When Au3Ag4 (space group Immm) is calculated with EAM (force field), the G_Hill is 34.33 GPa, the aggregate Young's modulus Y (VRH) is 94.58 GPa, the Voigt-Reuss-Hill Poisson ratio ν_VRH is 0.378, the aggregate compressional wave velocity V_P is 3.474 km/s, the S-wave velocity of the polycrystalline material is 1.541 km/s and the θ_D from elastic constants is 202.2 K. We ran DFT (LDA) on BaSrSi3 (space group Amm2) and found that its density of states within about 0.4 eV of the Fermi energy is 0.487 states/eV per atom. We ran DFT-PBEsol on the (110) surface plane of Ba4Mg5La (space group P4/mmm) (11.8 Å slab) and found that its E_surf is 0.52 J/m². When a neutral Mg-on-Zn antisite defect (MgZn) in Sr3Mg9Zn2 (space group Immm) (supercell size: 42 atoms, reference: pure elements) is calculated with DFT-r2SCAN, the formation energy is 0.28 eV. When NaBaSr3Ta3O12 (space group R-3m) is calculated with DFT-HSE06, the formation energy is -2.96 eV per atom. When Co2PtNi6 (space group C2/m) is calculated with BEEF-vdW, the density of states within about 0.4 eV of the Fermi energy is 1.278 states/eV per atom, the spin polarization P close to the Fermi level is -68.05 % and the maximum site-projected spin moment is 1.750 μB. We ran DFT-HSE06 on CdHg3Mg2O6 (space group P1) and found that its calculated bandgap is 1.15 eV. When the (010) surface plane of RbCl2F (space group Cm) (4.6 Å slab) is calculated with DFT-PBEsol, the EA is 3.54 eV. We ran r2SCAN+rVV10+SOC on a neutral Zr vacancy in HfZrTa2Ge2 (space group I4mm) (30-atom cell) and found that its density of states within about 0.4 eV of the Fermi energy is 0.550 states/eV per atom. We ran rVV10 on a S substitutional on Se (SSe) in AgSe2NbO7 (space group Cmcm) (1/8 substitution) and found that its substitution energy is -0.81 eV. When Sb4O5Br2 (space group P2_1/c) is calculated with DFT-PBEsol, the calculated width of the largest electronic gap close to E_F is 2.268 eV and the calculated energy gap between occupied and unoccupied states is 2.268 eV. Experimentally, Sb4O5Br2 (P21/c) has a band gap of 3.4 eV (powder, UV-vis absorption edge). We ran r2SCAN+rVV10 on a Ni substitutional on Cu (NiCu) in Ag2CuAl2 (space group R3m) (1/7 substitution) and found that its density of states within about 0.4 eV of the Fermi energy is 0.297 states/eV per atom.